First-principles data

Compound  Symmetry  System  Method  Remark  Result  experiment
PtNi₄  Immm, no. 71  -  BEEF-vdW  doubtful: it includes the strain energy of another functional's geometry  formation energy -0.01 eV atom⁻¹  -
RuCuCo  P3m1, no. 156  -  DFT (PBEsol)  -  DOS within ~0.2 eV of EF 0.964 states/eV per atom; near-EF spin polarization -21.93 %; maximum local spin moment 1.640 μB  -
TaNbCo₄Mo₂  P-4m2, no. 115  +1.5% (001) biaxial strain  PET-OMat-S (machine-learned potential)  -  volume per atom 13.8 Å3/atom  -
SrMg2O3  Immm  -  DFT (PBEsol)  -  volume per atom 12.2 Å3/atom  -
Ta₂MoSe₄Te₂  P3m1, no. 156  -  rVV10  -  formation energy -0.53 eV atom⁻¹  -
GdSbO₄  I4₁/a, no. 88  -  r2SCAN meta-GGA  doubtful: the cell is unstable against strain in DFT  Voigt–Reuss–Hill shear modulus 38.25 GPa; aggregate Young's modulus Y (VRH) 105.1 GPa; C11 250.3 GPa; C12 126.5 GPa; C13 77.97 GPa; C33 206.6 GPa  -
WSiSe  P4/nmm, no. 129  -  HSE06 hybrid DFT  doubtful: it includes the strain energy of another functional's geometry  formation energy -0.09 eV atom⁻¹  -
KCo₂S₂  I4/mmm, no. 139  -  DFT-LDA  -  DOS within ~0.2 eV of EF 0.881 states/eV per atom; near-EF spin polarization -41.76 %  -
Ca₃Sc₂O₆  I4/mmm, no. 139  -  DFT (PBEsol)  -  calculated minimum vertical band gap 2.898 eV  -
Co₂Ga₂Ge  P-3m1, no. 164  biaxially strained by +2% in the (0001) plane, cell otherwise fixed  r2SCAN meta-GGA  doubtful  strain-induced change in total energy 12.28 meV per atom  -
Na2Li2IrO4  C2/m  -  HSE06 hybrid DFT  -  maximum local spin moment 0.650 μB  -
K2CaTiSe4  P2/m  -  HSEsol  -  calculated minimum vertical band gap 0.907 eV  -
CaAuF5  P-1  -  HSE06 hybrid DFT  -  calculated minimum vertical band gap 4.803 eV; Voigt–Reuss–Hill shear modulus 10.11 GPa; aggregate Young's modulus Y (VRH) 24.59 GPa; νH 0.216; isotropic aggregate VP 2.568 km/s; polycrystalline shear wave velocity 1.545 km/s  -
Cd₂WNbN₄  P-6m2, no. 187  2.5 GPa  r2SCAN meta-GGA  -  volume per atom 11.6 Å3/atom  -
K₆H₂ClF₃  Cm, no. 8  -  DFT (PBEsol)  doubtful  reciprocal of the direction-averaged inverse hole effective mass 5.613 m0  -
WSSe  P3m1, no. 156  ordering with P3m1 symmetry, 20% of pairs unlike  PET-MAD-S 1.6+D3(BJ) (machine-learned potential)  -  relative energy taking the P3m1 atomic ordering with 13% unlike-species pairs as zero -2.591 meV per atom  -
β-SiC  -  -1% (111) biaxial strain  GFN1-xTB (tight binding)  -  volume per atom 11.1 Å3/atom  unstrained SiC (F-43m): volume 10.35 Å³/atom (diffraction)
Nb₃Co₂PtSi₃  P3m1, no. 156  -  DFT (PBEsol)  -  formation energy -0.42 eV atom⁻¹  -
LuAgSi  P-62m  -  rev-vdW-DF2  -  formation energy -0.54 eV atom⁻¹  -
NaFeBi2O6  R3  -  HSE06 hybrid DFT  -  formation energy -1.27 eV atom⁻¹  -
TiVWCo₉  R3m, no. 160  -3.6% (11-20) biaxial strain  r2SCAN meta-GGA  -  calculated bandgap energy 0.00 eV  -
LaLiIn₅  P4/mmm, no. 123  -  r2SCAN+SOC  -  formation energy -0.42 eV atom⁻¹  -
Ti₂MnPt₂CuGa₂  P-4m2, no. 115  -  DFT (PBEsol)  -  mass per unit volume 11.19 g/cm^3; average nearest-neighbour interatomic distance 2.615 Å; cell parameter a 4.014 Å; c-axis lattice parameter 6.852 Å; mean Ga-site bond distance (CN = 8) 2.639 Å  -
BaSrY₂O₅  P-1, no. 2  ordering with P-1 symmetry, 0% of pairs unlike  r2SCAN meta-GGA  -  formation energy -3.44 eV atom⁻¹  -
C5H8Te3  C2/c  -  DFT-LDA  -  calculated minimum vertical band gap 0.971 eV  -
RuO₄  C2/c, no. 15  +2% (001) biaxial strain  r2SCANh  -  calculated bandgap energy 3.31 eV  -
YScN₂  C2, no. 5  -2% (010) biaxial strain  r2SCAN meta-GGA  -  volume per atom 12.7 Å3/atom  -
SnSe  I4/m, no. 87  -  HSE06 hybrid DFT  -  cell parameter a 11.87 Å; c-axis lattice parameter 3.922 Å; mass per unit volume 4.753 g/cm^3; average nearest-neighbour interatomic distance 2.703 Å; d_min(Se–first shell) 2.703 Å; longest Se–neighbour distance in the first coordination sphere 3.268 Å  SnSe (Pnma): density 6.179 g/cm³ (273 K)
LiCuPb₂Cl₆  R3, no. 146  -  SevenNet-l3i5 (machine-learned potential)  -  formation energy -1.17 eV atom⁻¹  -
Y₅O₇  C2/m, no. 12  uniaxial [010] strain of +4.5%, laterally clamped  HISS  -  calculated bandgap energy 0.00 eV  -
C₆H₆IP  P2₁/m, no. 11  uniaxial [010] strain of -2.4%, laterally clamped  HSE06+D3  -  calculated bandgap energy 3.58 eV  -
NbTa4PtAl2  Pm  -  PET-OMAD-S (machine-learned potential)  -  volume per atom 16.6 Å3/atom  -